DFT results

PBEsol gives AsIn2SbSc4 [P4/mmm] a theoretical density of 5.967 g/cm^3, a mean nearest-neighbor separation of 2.995 Å, a length of lattice vector a of 5.119 Å, a unit cell dimension c of 6.438 Å and an average nearest-neighbor distance at the 13-coordinate Sc site of 3.192 Å.

PBE predicts that CeSi [Pnma] has a maximum first-shell Ce–neighbour separation r_max of 3.208 Å.

PBEsol predicts that Mo2NiW [Cmm2] (+1.6% uniaxial strain along [100]) has a volume per atom of 14.3 Å^3/atom.

LAK predicts that FeNi2 [Cmmm] has a net magnetization of 1.51 Bohr magnetons per atom. In the lab, FeNi2 (alloy, Fm-3m) shows a saturation moment per atom of 1.444 μB (2 K, SQUID).

Buckingham (force field) predicts that TiO2 [P6222] (-1% biaxial strain in the (10-10) plane) has a volume per atom of 21.3 Å^3/atom. Experimentally, unstrained TiO2 (P42/mnm) has a volume of 10.41 Å³/atom (diffraction).

PBE gives CdZnTe2 [P3m1] (+1% biaxial strain in the (0001) plane) a lowest ω_opt(Γ) (< 0 if imaginary) of 34.19 1/cm.

LDA predicts that AsBGaP [R3m] has a lowest ω_opt(Γ) (< 0 if imaginary) of 100.9 1/cm.

PBE+D3(BJ) gives C5GeSi5Sn [Pm] an enthalpy of formation of 0.26 eV atom⁻¹.

revPBE gives CMo4N3Ti8 [P-3m1] (at 4 GPa) a DOS within ~0.4 eV of EF of 0.871 states/eV per atom.

r²SCAN predicts that HfO4Ti [I-4m2] has a me* of 0.84 mₑ.

PBE gives O8Ti3W [C2/m] (+2.25% biaxial strain in the (010) plane, other dimensions held) a net magnetization of 0.10 Bohr magnetons per atom.

PBEsol gives cubic CdS [F-43m] (-1.5% biaxial strain in the (110) plane, other dimensions held) (remark: doubtful) a one-third of the trace of the high-frequency dielectric tensor of 6.389 and a n_avg (long-wavelength limit, mean over directions) of 2.528. When unstrained CdS (hawleyite, F-43m) is measured, the refractive index is 2.5 (at 589 nm). When unstrained CdS (zincblende, F-43m) is measured, the electronic permittivity is 5.27.

SevenNet-l3i5 (machine-learned potential) predicts that Cl2MoP2W [P-6m2] (remark: doubtful: it includes the strain energy of another functional's geometry) has an enthalpy of formation of -0.26 eV atom⁻¹.

LDA predicts that Co3Ni2Si10 [C2/m] has a volume per atom of 12.3 Å^3/atom.

PBEsol gives Al4GaN5 [R3m] (+0.8% biaxial strain in the (0001) plane) a relative change in the (0001) interplanar spacing of -0.306 %.

PBE predicts that Bi2Na2S3Se [Imm2] (-2.4% uniaxial strain along [010]) has a maximum first-shell Na–neighbour separation r_max of 3.226 Å and a mean strain normal to the load axis of 0.490 %.